{"compound": "barite (barium sulfate)", "method": "PBE", "enthalpy of formation [eV/atom]": -2.2, "expt.": "formation enthalpy -1465 kJ/mol (barite, 298 K)"}
{"compound": "alpha-tin monosulfide", "space_group": "Pnma", "method": "optB86b-vdW", "enthalpy of formation [eV/atom]": -0.5, "expt.": "formation enthalpy -100 kJ/mol"}
{"compound": "D8m pentamolybdenum trisilicide", "method": "r2SCAN+D3", "enthalpy of formation [eV/atom]": -0.4, "expt.": "formation enthalpy -66 kcal/mol (298 K)"}
{"compound": "tetragonal dimanganese boride", "space_group": "I4/mcm", "method": "LAK", "enthalpy of formation [eV/atom]": -0.1, "expt.": "formation enthalpy -91.6 kJ/mol (tetragonal, 298 K)"}